formula; symmetry; case; functional; result; observed
N6NiSi6Zn; Fm-3m; -; PET-OMat-S (machine-learned potential); volume 29.0 Å³ per atom; -
CsK2AsO4; I-42m; -; r2SCAN; volume 20.2 Å³ per atom; -
C10H16N2O8Pd; P1; -; HSE06; calculated band gap 4.37 eV; -
Al6As6GaN; Cm; +2.4% strain applied along the [100] axis; r2SCAN; "longest distance from N to its first shell of neighbours 2.179 Å; mean transverse strain -0.721 %"; -
Fe4IrPd3; P4/mmm; -; PET-OMat-S (machine-learned potential); "shear modulus (Hill average) 79.01 GPa; Young's modulus (Hill average) 200.2 GPa; elastic constant C11 273.1 GPa; elastic constant C12 30.70 GPa; elastic constant C13 113.8 GPa; elastic constant C33 229.7 GPa"; -
Co5Ni3Ru2; Amm2; -; SevenNet-0 (machine-learned potential); formation energy 0.09 eV per atom; -
CaCu4Mg4Sr; P-1; -; HSE06; calculated band gap 0.00 eV; -
FeAl; Pnma; -; MACE-MPA-0 (machine-learned potential); volume 12.6 Å³ per atom; FeAl (Pm-3m): volume = 12.32 Å³/atom (diffraction)